## CsReN2F2 (C2/c)
PBE results
remark: doubtful
electron effective mass m*: 0.50 m_0

## NaYF4, (11-20) film, about 8 Å thick ({110} on the underlying cubic axes), with Tl for the outermost Y
HSEsol results
valence band maximum below the vacuum level: 9.21 eV

## NbSnS2Se2 (P3m1), neutral tin-on-selenium antisite defect (Sn_Se) (next to 3 Nb), periodic cell with 24 atoms
PBE+D3(BJ) results
average displacement of first-nearest-neighbor atoms away from the defect site: 0.218 Å
largest host-atom relaxation distance: 0.301 Å

## Co3Ga (P63/mmc)
WC results
net spin moment: 0.96 Bohr magnetons per atom

## tantalum trialuminide, (100) thin film, thickness: approx. 8 Å
PBE results
cell length a: 3.861 Å
unit-cell edge length b: 8.573 Å
mean NN distance: 2.715 Å
out-of-plane distance between the outermost atoms: 5.892 Å

## Nowotny–Juza LiMgAs
r2SCAN results
cell length a: 6.157 Å
expt.: a = 6.21 Å

## magnesium metasilicate (C2/m)
PBE+D3(BJ) results
remark: doubtful: it includes the strain energy of another functional's geometry
ΔHf: -2.87 eV atom⁻¹
expt.: MgSiO3 (α1): formation enthalpy -1548.9 kJ/mol (298 K)

## (0001) hcp palladium surface, film 4.6 angstroms in thickness
PET-OMAD-S (machine-learned potential) results
surface energy σ: 1.49 J/m^2
expt.: Pd (fcc, Fm-3m): mean surface energy 2.1 J/m²

## ordered Mg0.25Zn0.75O (Cm)
SevenNet-l3i5+D3(BJ) (machine-learned potential) results
volume per atom: 12.1 Å³ per atom

## Ta (Im-3m)
LDA (VWN) results
DOS near EF (about ±0.2 eV): 1.321 states/eV per atom
average Fermi velocity: 6.128 10⁵ m/s

## CdBiO2Cl (P21/m)
r2SCAN+D3(BJ)-ATM results
volume per atom: 18.7 Å³ per atom
expt.: volume 18.65 Å³/atom (293 K, diffraction)

## chalcopyrite CdGeAs2 (I-42d), (110) surface, 12.6 Å film
SevenNet-l3i5 (machine-learned potential) results
surface energy σ: 0.44 J/m^2